1. 1T-TaS₂ (#164), two-dimensional crystal, layer count 2: DFT-LDA vacuum work function 5.35 eV [experiment: TaS2 (P-3m1): work function = 5.2 eV]
2. Ti4Ta2MoWSi8 (Amm2): SCAN (remark: doubtful: it includes the strain energy of another functional's geometry) enthalpy of formation -0.33 eV/atom
3. Ta₂WMoP₄ (#38), neutral interstitial C, 24-site supercell, all Δμ = 0 relative to the elemental phases: r2SCAN+D3(BJ)-ATM (remark: doubtful: it includes the strain energy of another functional's geometry) E_form 3.50 eV
4. cubic ScB₁₂, (001) surface plane, 3.7 Å thick: DFT (PBEsol) specific surface energy 3.92 J m-2
5. MgCd, (110) film, about 8 Å thick, with Pb for the outermost Cd: DFT (PBEsol) DOS near EF (about ±0.2 eV) 0.335 states/eV per atom
6. CuSe (#129), two-dimensional crystal, layer count 3: r2SCAN+D3(BJ) cleavage energy Ecl 0.66 J m-2
7. Ge7Si3 (Cm), neutral Ge vacancy (site 3 of 7), 30-atom cell, Ge-rich: PET-MAD-S 1.6 (machine-learned potential) E_form 3.66 eV
8. bromargyrite (AgBr), neutral Br vacancy, silver-rich, 32 atoms/cell: PBE+D3 E_form 0.94 eV
9. InGaAlAs₃ (#156), neutral Al vacancy, 24-site supercell, all Δμ = 0 relative to the elemental phases: PET-MAD-S 1.6 (machine-learned potential) E_form 4.10 eV
10. Ga₆PN₅ (#157): DFT (PBE) bulk modulus B0 147 GPa
11. SnSiO4 (Cmmm): DFT (r2SCAN) volume 9.9 Å3/atom
12. GaAlAsSb (#6), neutral Al vacancy (site 2 of 4), 32-site supercell, all Δμ = 0 relative to the elemental phases: PET-OMat-S (machine-learned potential) E_form 2.13 eV
13. CoP₂ (#14), (010) surface plane, 5.5 Å thick: DFT (PBE) ionisation energy 5.19 eV
14. LaRh2B2C (I4/mmm), Lu substituting for La, 1 in 5: DFT (PBEsol) DOS near EF (about ±0.4 eV) 0.357 states/eV per atom
15. NiAs-type IrSn (#194), (11-20) surface plane, 8.1 Å thick: DFT (PBE) vacuum work function 4.64 eV
16. Zr₂Ti₃MoN₆ (#8): PET-OMat-S (machine-learned potential) Hill shear modulus 126.0 GPa, Hill-averaged Young's modulus 323.7 GPa, highest Γ-point phonon frequency of the simulation cell 624.4 cm⁻¹, polycrystalline Poisson's ratio ν (Hill average) 0.285, longitudinal sound velocity vl (polycrystalline) 7.960 km s⁻¹, S-wave velocity of the polycrystalline material 4.366 km s⁻¹